Computed values

In9Al2GaAs12 in Cm was studied in PBE+D3(BJ) (remark: doubtful: the cell isn't fully relaxed), where its atomic volume equals 27.3 Å^3/atom.

Experimentally, Sb (R-3m) has a volume of 29.99 Å³/atom (78 K, diffraction). Within PET-OMat-S (machine-learned potential), rhombohedral Sb in #166 is found to have an atomic volume of 32.0 Å^3/atom.

LaPd2Al2 in #129 was studied in PBEsol, where its atomic volume equals 19.3 Å^3/atom.

zinc-blende AlP in #216 was studied in WC, where its atomic volume equals 20.7 Å^3/atom.

TlInTe5 in #82 was studied in PBE+D3(BJ), where its atomic volume equals 34.4 Å^3/atom.

In experiments on AgBr (Fm-3m), the volume is 24.04 Å³/atom (diffraction). Within r2SCAN, B3 AgBr is found to have an atomic volume of 30.4 Å^3/atom.

Within PBEsol, Y2BiSb3O8Br2 in #107 is found to have an atomic volume of 16.1 Å^3/atom.

Within PET-OMat-S+D3(BJ) (machine-learned potential), chalcopyrite ZnSiAs2 in #122 is found to have an atomic volume of 21.4 Å^3/atom.

Measurements on SrF2 (Fm-3m) find a volume of 15.54 Å³/atom (diffraction). SrF2 in #62 was studied in PBEsol, where its atomic volume equals 14.5 Å^3/atom.

Within PBE, Ni2GeSi in #25 is found to have an atomic volume of 12.6 Å^3/atom.

Measurements on CaH2 (Pnma) find a volume of 12.23 Å³/atom (293 K, diffraction). Within PBE, cotunnite-type CaH2 in Pnma is found to have an atomic volume of 11.9 Å^3/atom.

Within PET-MAD-S 1.6 (machine-learned potential), TaNbWC3 in #107 is found to have an atomic volume of 10.9 Å^3/atom.

Within MACE-MPA-0 (machine-learned potential), Cs2GeCS in P-6m2 is found to have an atomic volume of 28.7 Å^3/atom.

Within PET-OMat-S (machine-learned potential), Sr4Ca4Sn3Ge in #6 is found to have an atomic volume of 34.3 Å^3/atom.

In experiments on PdSi (Pnma), the volume is 14.51 Å³/atom (diffraction). Within PBE, MnP-type PdSi in #62 is found to have an atomic volume of 15.1 Å^3/atom.

Within PBEsol, W3GeSi5 in Fmm2 is found to have an atomic volume of 13.7 Å^3/atom.

BaSrHfZrO6 in #47 was studied in PW91, where its atomic volume equals 14.7 Å^3/atom.

Experimentally, RhSn (P213) has a volume of 16.90 Å³/atom (diffraction). Within PBEsol, B20 RhSn is found to have an atomic volume of 16.9 Å^3/atom.

Within PBE, Ta2AsP in #44 is found to have an atomic volume of 16.8 Å^3/atom.

Hf2CN in #166 was studied in PBEsol, where its atomic volume equals 11.8 Å^3/atom.

Within PBE+D3, LiAgSnSbAs in Pmm2 is found to have an atomic volume of 25.3 Å^3/atom.

Cr2TaNbO8 in #44 was studied in MACE-MPA-0 (machine-learned potential), where its atomic volume equals 11.3 Å^3/atom.

Within GFN1-xTB (tight binding), CoNiSi4 in #123 is found to have an atomic volume of 14.2 Å^3/atom.

Within MACE-MPA-0 (machine-learned potential), Hf3ZrO8 in #121 is found to have an atomic volume of 11.4 Å^3/atom.

In4ScAlAs6 in #156 was studied in PBEsol, where its atomic volume equals 27.2 Å^3/atom.

ZrTaC2 in #123 was studied in PET-OMat-S (machine-learned potential), where its atomic volume equals 12.0 Å^3/atom.

rock-salt MgSe in #225 was studied in PET-OMAD-S (machine-learned potential), where its atomic volume equals 20.2 Å^3/atom.

Experiment gives CaSi2 (P-3m1) a volume of 22.25 Å³/atom (diffraction). CaSi2 in Fddd was studied in PET-OMAD-S (machine-learned potential), where its atomic volume equals 19.9 Å^3/atom.

MgAlInS4 in Imma was studied in PET-OMAD-S (machine-learned potential), where its atomic volume equals 20.4 Å^3/atom.

RuCoSi2 in P4/mmm was studied in PBEsol, where its atomic volume equals 11.4 Å^3/atom.

Experiment gives Sr3P4 (Fdd2) a volume of 25.90 Å³/atom (diffraction). Within r2SCAN, Sr3P4 in Fdd2 is found to have an atomic volume of 26.1 Å^3/atom.

Sr4MgZnN4 in #65 was studied in SevenNet-l3i5 (machine-learned potential), where its atomic volume equals 20.0 Å^3/atom.